crystal  space group  expt.  method  result
CdIn2GeN4  I-42m  -  r2SCAN  principal EFG component V_zz at the Ge site -1.12 ×10²¹ V/m²; asymmetry parameter of the electric field gradient at Ge 0.00; magnitude of C_Q(Ge) 5.32 MHz; maximum germanium nuclear quadrupole resonance (NQR) frequency 0.886 MHz; principal EFG component V_zz at the N site 2.36 ×10²¹ V/m²; asymmetry parameter of the electric field gradient at N 0.85
Cs2PdBi2  Cmcm, no. 63  -  r2SCAN+rVV10 shifted to the HSE06 gap  refractive index along the a axis at 589 nm 3.00; real part of the refractive index for E ∥ b at 589 nm 3.36; real part of the refractive index for E ∥ c at 589 nm 3.15
Ba3Pt4In4  Immm, no. 71  -  r2SCAN  plasma frequency 3.29 eV; Fermi velocity v_F (rms) 5.37 ×10⁵ m/s; ρ_0 × λ 25.2 ×10⁻¹⁶ Ω m²; minimum plasma energy ħω_p 2.65 eV; largest principal value of ω_p 3.88 eV; resistivity–mean free path product along the best axis 17.7 ×10⁻¹⁶ Ω m²
DyPtAs  P63/mmc, no. 194  -  r2SCAN  mean net atomic charge of Dy from Bader analysis 1.77 e; mean net atomic charge of Pt from Bader analysis -1.14 e; mean net atomic charge of As from Bader analysis -0.63 e
Rb3CrPu2Te6  C2/m, no. 12  -  r2SCAN+rVV10  calculated minimum direct band gap 0.73 eV; calculated fundamental gap including spin–orbit effects 0.32 eV
KInP2S7  C2, no. 5  volume = 24.74 Å³/atom (diffraction)  r2SCAN+rVV10  volume per atom 24.6 Å³/atom
Ca2RuSbO6  P21/c, no. 14  -  r2SCAN  m_h* (2° from c) 7.6 m_e; hole effective mass along b 8.1 m_e
AgPuBr5  C2/c, no. 15  -  r2SCAN+rVV10  energy above the hull (EAH) 62 meV atom⁻¹; cohesive energy 3.24 eV atom⁻¹; mass density 5.45 g/cm^3; formation energy with SOC -1.202 eV atom⁻¹
V7Cr  I4/mmm, no. 139  -  r2SCAN  Im ε_inter at ħω = 0.5 eV 82; Im ε_inter at ħω = 0.75 eV 22; Im ε_inter at ħω = 1 eV 14; Im ε_inter at ħω = 1.25 eV 14; Im ε_inter at ħω = 1.5 eV 17; Im ε_inter at ħω = 2 eV 23
Ca2Ir3O8  R-3m, no. 166  -  r2SCAN  plasma frequency 1.03 eV; Fermi velocity v_F (rms) 1.61 ×10⁵ m/s; ρ_0 × λ 82.1 ×10⁻¹⁶ Ω m²; minimum plasma energy ħω_p 0.32 eV; largest principal value of ω_p 1.24 eV; resistivity–mean free path product along the best axis 58.2 ×10⁻¹⁶ Ω m²
CoNi2  Cm  -  r2SCAN  shortest Co–Co distance 2.45 Å; shortest Co–Ni distance 2.45 Å; shortest Ni–Ni distance 2.45 Å
K2LiEuCl6  Fm-3m, no. 225  -  r2SCAN+rVV10  Eu atomic magnetic moment μ(Eu) 6.10 Bohr magnetons; Cl atomic magnetic moment μ(Cl) -0.03 Bohr magnetons
YNi4Pt  Cmmm, no. 65  -  r2SCAN  ⟨ε_2^inter⟩ (800–2500 nm) 45
CaPtInGa  C2/m, no. 12  -  r2SCAN  DOS at the Fermi level 0.39 per eV per atom
Na2BiPuO6  R3  -  r2SCAN  density-of-states mass of conduction electrons 8.7 m_e; N_c at room temperature 6.5e+20 per cm³; E(next same-spin CB) − E(lowest CB) 0.01 eV; hole effective mass m_h* 1.3 m_e; valence band DOS mass 1.5 m_e; hole effective density of states (Nv) at room temperature 4.8e+19 per cm³
Sc6CO2N3  C2/m, no. 12  -  r2SCAN  hyperbolic bandwidth 0.00 eV; ⟨ε_2^inter⟩ (800–2500 nm) 1.1
CoIrCl6  P1  -  HSE06  calculated E_gap 0.95 eV
ordered K0.5Li0.5AlCl4  R-3, no. 148  -  r2SCAN+rVV10  volume per atom 24.4 Å³/atom
CoNi12Ga3  P4/mmm, no. 123  -  r2SCAN  magnetization 0.48 T; spin polarization at E_F -58 %
Ag2Nb4O11  R3c, no. 161  -  r2SCAN  energy above the hull (EAH) 5 meV atom⁻¹; cohesive energy 6.11 eV atom⁻¹; mass density 6.12 g/cm^3
Sr2SnGeN  P21/m, no. 11  -  r2SCAN+rVV10  bulk modulus B 50 GPa
LaVO3  P21/c  -  r2SCAN+U  mean net atomic charge of La from Bader analysis 2.13 e; mean net atomic charge of V from Bader analysis 1.93 e; mean net atomic charge of O from Bader analysis -1.35 e
La2Zn6Si3  P-62m, no. 189  -  r2SCAN  Im ε_inter at ħω = 0.5 eV 20; Im ε_inter at ħω = 0.75 eV 28; Im ε_inter at ħω = 1 eV 26; Im ε_inter at ħω = 1.25 eV 25; Im ε_inter at ħω = 1.5 eV 30; Im ε_inter at ħω = 2 eV 34
MgNiRh2N  P4/mmm  -  r2SCAN  magnitude of C_Q(N) 0.647 MHz; maximum nitrogen nuclear quadrupole resonance (NQR) frequency 0.485 MHz
KUOS2  P21/m  -  HSE06  calculated minimum direct band gap 3.08 eV
Na2InNpCl8  P-1, no. 2  -  r2SCAN+rVV10  magnetization 0.15 T
TlPuBr4  C2/m, no. 12  -  r2SCAN+rVV10  electron band mass 7.40 m_e
C8H6CaO5  P21/c, no. 14  -  r2SCAN+rVV10  mean net atomic charge of Ca from Bader analysis 1.67 e; mean net atomic charge of H from Bader analysis 0.26 e; mean net atomic charge of C from Bader analysis 0.41 e; mean net atomic charge of O from Bader analysis -1.30 e
KBaSiO3(OH)  P21, no. 4  -  r2SCAN  mean Bader atomic volume of potassium 19.5 Å3; mean Bader atomic volume of barium 25.6 Å3; mean Bader atomic volume of hydrogen 1.4 Å3; mean Bader atomic volume of silicon 3.0 Å3; mean Bader atomic volume of oxygen 18.2 Å3
NbP2Se6  P1, no. 1  -  r2SCAN+rVV10  calculated minimum direct band gap 0.51 eV
V2Rh3Zn  P4/mmm, no. 123  -  r2SCAN  principal EFG component V_zz at the V site 1.22 ×10²¹ V/m²; asymmetry parameter of the electric field gradient at V 0.00; magnitude of C_Q(V) 1.54 MHz; maximum vanadium nuclear quadrupole resonance (NQR) frequency 0.330 MHz; principal EFG component V_zz at the Zn site -0.37 ×10²¹ V/m²; asymmetry parameter of the electric field gradient at Zn 0.00
KFe2I8  C2/m, no. 12  -  r2SCAN+U+rVV10  volume per atom 45.7 Å³/atom